compound	symmetry	case	expt.	method	result
VNbO5	Pm	-	-	PBEsol	lattice parameter along the a axis 3.778 Å; lattice constant b 3.614 Å; c-axis lattice parameter 6.429 Å; D_calc 4.327 g/cm³; average nearest-neighbor distance ⟨d_NN⟩ 1.807 Å; angle β between the conventional lattice vectors a and c 101.9 deg
ordered AlP0.2As0.8	R3m	-1% biaxial strain in the (0001) plane	-	PBEsol	lattice parameter along the a axis 3.947 Å; c-axis lattice parameter 49.10 Å; D_calc 3.501 g/cm³; average nearest-neighbor distance ⟨d_NN⟩ 2.418 Å; d_min(As–first shell) 2.434 Å; longest As bond length in the first coordination shell 2.457 Å
ZrO2	P42/nmc	-2.4% uniaxial strain along [001]	unstrained ZrO2 (P42/nmc): a = 3.592, c = 5.179 Å (diffraction); unstrained ZrO2 (tetragonal, P42/nmc): density 6.1 g/cm³ (theoretical density)	PBEsol	lattice parameter along the a axis 3.597 Å; c-axis lattice parameter 5.052 Å; D_calc 6.261 g/cm³; average nearest-neighbor distance ⟨d_NN⟩ 2.088 Å; d_min(Zr–first shell) 2.088 Å; longest Zr bond length in the first coordination shell 2.088 Å
AgSbF2Br2	P4mm	+0.5% biaxial strain in the (001) plane	-	PBE+D3(BJ)	lattice parameter along the a axis 3.896 Å; c-axis lattice parameter 8.403 Å; D_calc 5.563 g/cm³; average nearest-neighbor distance ⟨d_NN⟩ 2.484 Å; d_min(Sb–first shell) 2.171 Å; longest Sb bond length in the first coordination shell 2.171 Å